Calculated properties

Experiment gives unstrained ZrRu (Pm-3m) a volume of 17.16 Å³/atom (diffraction). Calculations on CsCl-type ZrRu (under biaxial strain of +3% in the (001) plane) with DFT-PBEsol yield an atomic volume of 17.6 Å^3/atom.
Experimentally, unstrained GeO2 (P42/mnm) has a volume of 9.21 Å³/atom (diffraction). With DFT-PBEsol, we obtain for rutile GeO2 (space group P42/mnm) (+4.5% biaxial strain in the (100) plane) an atomic volume of 9.8 Å^3/atom.
In experiments on Mg0.5Cd0.5Ag (Fm-3m), the volume is 18.29 Å³/atom (diffraction). With PET-OMAD-S (machine-learned potential), we obtain for ordered Mg0.5Cd0.5Ag (space group Fm-3m) an atomic volume of 17.8 Å^3/atom.
Calculations on ordered NaI0.75Cl0.25 (space group Pm-3m) with DFT-PBE yield an atomic volume of 32.1 Å^3/atom.